Crystal  Symmetry  System  Theory  Remark  Result  lab value
Na<sub>2</sub>LiCo<sub>3</sub>O<sub>6</sub>  C2/m  -  DFT-PBE  -  volume 9.2 Å³/atom  -
ordered Sn<sub>0.1</sub>Ge<sub>0.9</sub>  Imm2  -  PET-MAD-S 1.6 (machine-learned potential)  -  bulk modulus 57 GPa  -
ordered In<sub>0.25</sub>Al<sub>0.25</sub>Ga<sub>0.5</sub>Sb  Cm  -  MACE-MPA-0 (machine-learned potential)  -  volume 31.3 Å³/atom  -
ordered AlP<sub>0.5</sub>Sb<sub>0.5</sub>  P3m1  -  CHGNet 0.3.0 (machine-learned potential)  -  volume 24.5 Å³/atom  -
Mg<sub>2</sub>ScGa<sub>3</sub>O<sub>8</sub>  Cm  -  MACE-MPA-0+D3(BJ) (machine-learned potential)  -  lowest optical phonon at the zone centre (negative if imaginary) 98.61 cm⁻¹  -
hcp iridium  -  -  GFN1-xTB (tight binding)  -  lowest optical phonon at the zone centre (negative if imaginary) 64.97 cm⁻¹  -
zinc metasilicate  Cm  +2% biaxial strain in the (001) plane  RPBE  -  calculated smallest direct gap 1.164 eV  -
LaYCu<sub>2</sub>Sb<sub>4</sub>  P4mm  -  SevenNet-l3i5 (machine-learned potential)  -  bulk modulus 65 GPa  -
HfZrTiN<sub>3</sub>  C2/c  -  optB86b-vdW  -  density of states within about 0.4 eV of the Fermi level 0.381 states/eV per atom  -
Gd2Rh2CdSn3  Cmcm  -  PBE+U  -  volume 23.1 Å³/atom  -
Sn<sub>2</sub>GeS<sub>3</sub>  P-3m1  -  DFT-PBE  -  lowest optical phonon at the zone centre (negative if imaginary) -84.35 cm⁻¹  -
B<sub>6</sub>N<sub>5</sub>P  P-6m2  -  PBE0  -  calculated smallest direct gap 0.951 eV  -
4H-SiC  P63mc  +1.2% biaxial strain in the (0001) plane  DFT-r2SCAN  -  volume 10.6 Å³/atom  unstrained SiC (R3m): volume 10.35 Å³/atom (diffraction)
ordered Sc<sub>0.5</sub>Ga<sub>0.5</sub>N  P3m1  +3% biaxial strain in the (11-20) plane  DFT-PBEsol  -  mean electron effective mass 0.21 m_e  -
PdAuSn<sub>6</sub>Bi<sub>2</sub>  C2  -  MACE-MPA-0 (machine-learned potential)  -  shear modulus (Hill average) 9.63 GPa; Young's modulus (Hill average) 27.08 GPa; Poisson's ratio (Hill average) 0.407; longitudinal speed of sound in a polycrystal 2.615 km/s; transverse speed of sound in a polycrystal 1.037 km/s; elastic Debye temperature 117.2 K  -
CuPTe2  No. 166  -  WC  -  volume 21.4 Å³/atom  -
CaPd<sub>2</sub>PAs  P4mm  on the lattice of SrPd2PAs  DFT-PBE  -  density of states within about 0.2 eV of the Fermi level 0.402 states/eV per atom  -
water  P4<sub>2</sub>nm  -  GLLB-SC  -  calculated smallest direct gap 9.877 eV  H2O (ice, P63/mmc): optical gap 7.4 eV (ultraviolet absorption edge)
rock-salt TiC  Fm-3m  -  DFT-PBE  -  density of states within about 0.2 eV of the Fermi level 0.149 states/eV per atom; shear modulus (Hill average) 180.2 GPa; Young's modulus (Hill average) 437.1 GPa; elastic constant C11 519.6 GPa; elastic constant C12 121.1 GPa; elastic constant C44 168.4 GPa  shear modulus 186 GPa (face centered cubic), Young's modulus 430 GPa (whisker), C11 524.5 GPa (single crystal, 298 K), C12 113 GPa (cubic, single crystal, 298 K), C44 175 GPa (NaCl structure)
ordered In<sub>0.5</sub>Al<sub>0.5</sub>N  P3m1  -  DFT (LDA)  without LO-TO splitting  highest zone-center phonon frequency 721 cm-1  -
NbMo<sub>3</sub>SSe<sub>7</sub>  P3m1  -  rev-vdW-DF2  -  calculated band gap 0.00 eV  -
Gd<sub>6</sub>Rh<sub>4</sub>Te<sub>15</sub>  C2/m  -  PBE+U  -  largest spin moment on one atom 6.910 μB  -
Sn6SSe2Te3  C2/m  -  DFT-PBEsol  -  density 6.322 g/cm³; mean distance to the nearest neighbour 2.976 Å; lattice constant a 7.464 Å; lattice constant b 12.93 Å; lattice constant c 7.426 Å; β of the conventional cell 109.6 °  -
Cd3SSe2  Imm2  -  DFT-PBEsol  -  volume 27.0 Å³/atom  -